Formula; Symmetry; System; Functional; Remark; Result; observed
Sc₅Cu₂; C2/c; neutral copper interstitial, cell size N_atoms = 28; PBEsol; doubtful: it relaxed to a cell whose proportions differ from the given one's by over 8%; density of electronic states g(E) within roughly 0.4 eV on either side of the Fermi level 1.052 states/eV per atom; -
LiCuGa₂Se₄; I-42m; tellurium substitutional on selenium, 5% Te doping; r2SCAN; -; "calculated width of the largest electronic gap close to E_F 0.832 eV; calculated occupied-unoccupied gap 0.832 eV"; -
Zn7S4Se3; Cm; Cd substituting for Zn (site 4 of 7), 1 in 14; PBEsol; -; substitution energy 0.46 eV; -
TlGaS₂; I222; -; PBEsol; -; "hole effective mass (harmonic mean over directions) 0.492 mₑ; maximum zone-centre vibrational frequency of the computational cell 337.0 cm⁻¹"; -
VPd₅Au₂; I4/mmm; -; r2SCAN; -; "cell parameter a 3.967 Å; unit cell dimension c 15.52 Å"; -
D019 MoCo3; P63/mmc; -; HISS; -; "density of electronic states g(E) within roughly 0.4 eV on either side of the Fermi level 0.423 states/eV per atom; near-E_F spin polarization -1.88 %; highest spin magnetic moment among all atomic sites 1.916 μB"; -
KTlCl4; I41/a; (001) surface, 3.8 Å film; mBEEF; -; ionization energy 8.39 eV; -
La₂RhSe(11-20) slab; R-3m; 4.1 Å thin film; HSEsol+SOC; -; calculated bandgap energy 0.00 eV; -
In₃AlP₃As; Pmm2; neutral arsenic vacancy, 32-atom supercell, elemental reference states; LDA; doubtful; energy of formation 2.30 eV; -
Sr₂Cu₃O₅; Cmmm; indium substitutional on strontium, 1 out of 8; r2SCAN; -; density of electronic states g(E) within roughly 0.4 eV on either side of the Fermi level 0.255 states/eV per atom; -
zinc-blende GaP; -; -; HSE06; -; "calculated width of the largest electronic gap close to E_F 2.345 eV; calculated occupied-unoccupied gap 2.345 eV"; band gap = 2.3 eV (zincblende, 300 K)
NaAg₃TiTe₄; P-43m; magnesium substitutional on silver, 1 out of 12; r²SCAN+rVV10; -; "calculated width of the largest electronic gap close to E_F 0.636 eV; calculated occupied-unoccupied gap 0.196 eV"; -
YCuS2; P212121; (001) surface, 18.5 Å film; r2SCAN; -; ionization energy 5.62 eV; -
RuNiCuAl₂(100) slab; I4mm; 5.9 Å thin film; PBEsol; -; workfunction 4.21 eV; -
CuRhF₆; R-3; -; rSCAN; -; "calculated width of the largest electronic gap close to E_F 1.602 eV; calculated occupied-unoccupied gap 0.220 eV"; -
Ag₆BiPSe₈; F-43m; -; r2SCAN; -; E_form -0.07 eV atom⁻¹; -
TaNi₅(100) slab; Cmmm; 9.0 Å thin film; EAM (force field); -; surface formation energy 2.01 J/m²; -
Zr₄AlC₃; P6₃/mmc; neutral zirconium interstitial, 48-atom supercell, elemental reference states; OFR2; doubtful: it includes the strain energy of another functional's geometry; energy of formation 0.17 eV; -
LiNbSe₃; R-3; -; LDA; doubtful: it includes the strain energy of another functional's geometry; E_form -0.80 eV atom⁻¹; -
YPdAl; Pnma; neutral nitrogen interstitial, cell size N_atoms = 24; PBEsol; -; density of electronic states g(E) within roughly 0.4 eV on either side of the Fermi level 0.491 states/eV per atom; -
Pb₆STe₅; P-3m1; bismuth substitutional on lead (site 2 of 3), 1 out of 24; AM05; doubtful: it includes the strain energy of another functional's geometry; substitution energy 0.76 eV; -
NiIn₃; P4₂/mnm; lead substitutional on indium (6-fold site), 1 out of 24; r²SCAN+SOC; -; density of electronic states g(E) within roughly 0.4 eV on either side of the Fermi level 0.470 states/eV per atom; -
UCu₅; F-43m; neutral uranium vacancy, cell size N_atoms = 24; r2SCAN; doubtful: the cells may be in different spin or electronic states, so their differences needn't come from the stated change; total magnetic moment per cell 7.084 μB; -
WPd₆Zn; P4/mmm; neutral tungsten vacancy, 32-atom supercell, elemental reference states; PBEsol; -; energy of formation 1.43 eV; -
Hf6Zr2N; Fm-3m; (111) surface, 5.1 Å film; PBEsol; -; surface formation energy 1.83 J/m²; -
Ti₈AlC₄; I4/m; neutral titanium vacancy (site 2 of 2), 26-atom supercell, elemental reference states; MS0; doubtful: it includes the strain energy of another functional's geometry; energy of formation 4.73 eV; -
beta-TeO₃; -; beryllium substitutional on tellurium, 1 out of 8; DD-r²SCANH; doubtful; calculated width of the largest electronic gap close to E_F 1.836 eV; undoped TeO3 (VF3-type rhombohedral (phase I, beta-TeO3), R-3c): band gap = 3.25 eV (powder)
Li₂Ta₃N₅; C2/m; -; PBEsol; -; E_form -1.25 eV atom⁻¹; -
GaSF; Pnnm; freestanding sheet, 4 monolayers; HSE06+D3; -; "average nearest-neighbor distance ⟨d_NN⟩ 1.940 Å; thickness t measured between outermost atomic centres 21.68 Å; mean layer spacing 5.796 Å"; -
Hf₂Fe₃Sn; P6₃/mmc; neutral iron vacancy, 36-atom supercell, elemental reference states; r2SCAN; -; energy of formation 2.29 eV; -
LaScTl2Se4; P2/m; Zn substituting for Tl (site 2 of 2), 1 in 8; PBEsol; -; "total magnetic moment per cell 1 μB; highest spin magnetic moment among all atomic sites 0.212 μB"; -
Rh₃In(100) slab; I4/mmm; 3.9 Å thin film; rev-vdW-DF2; doubtful: it includes the strain energy of another functional's geometry; surface formation energy 1.92 J/m²; -